We ran WC on Al$_{3}$P$_{2}$As [P3m1] and found that its orientationally averaged effective hole mass (harmonic average) is 0.311 mₑ. We ran r2SCAN meta-GGA on Ti$_{2}$ZrPb$_{3}$O$_{9}$ [Pmm2] ((001) biaxial strain, ε = +1%) (remark: doubtful) and found that its orientationally averaged effective hole mass (harmonic average) is 0.557 mₑ. We ran r2SCAN meta-GGA on Ge$_{3}$TiO$_{8}$ [C2/m] (in the Ge$_{3}$SiO$_{8}$ lattice) and found that its orientationally averaged effective hole mass (harmonic average) is 1.359 mₑ. Measurements on unstrained RuLa2LiO6 (P21/c) find an ordered moment of 2.2 μB (powder, for Ru, neutron diffraction). We ran TPSS on double perovskite RuLa$_{2}$LiO$_{6}$ ((010) biaxial strain, ε = -1.5%) and found that its orientationally averaged effective hole mass (harmonic average) is 2.226 mₑ and its largest local spin magnetic moment μ$_{spin}$ is 1.914 μB. When Sc$_{2}$AsPO$_{8}$ [I$\bar{4}$m2] ((001) biaxial strain, ε = -1.5%) is calculated with DFT (PBEsol), the orientationally averaged effective hole mass (harmonic average) is 2.631 mₑ, the E(ε) − E(0) is 4.340 meV per atom and the mean in-plane stress (negative in compression) is -4.089 GPa. We ran DFT (PBEsol) on Hf2Zr4Ni3Pt3Ge6 [P-4m2] (+1.5% shear strain between [100] and [001]) and found that its orientationally averaged effective hole mass (harmonic average) is 0.499 mₑ, its E(ε) − E(0) is 1.036 meV per atom and its shear stress is 1.244 GPa. When ordered Mg$_{0.375}$Zn$_{0.625}$O [Cm] ((100)-plane biaxial strain: -2.25%, cell clamped out of plane) is calculated with DFT-LDA, the orientationally averaged effective hole mass (harmonic average) is 0.713 mₑ. We ran r²SCAN+D3(BJ) on Zr$_{3}$La$_{2}$Na$_{2}$O$_{10}$ [I4/mmm] (in the Na$_{2}$La$_{2}$Ti$_{3}$O$_{10}$ lattice) (remark: doubtful) and found that its orientationally averaged effective hole mass (harmonic average) is 1.470 mₑ.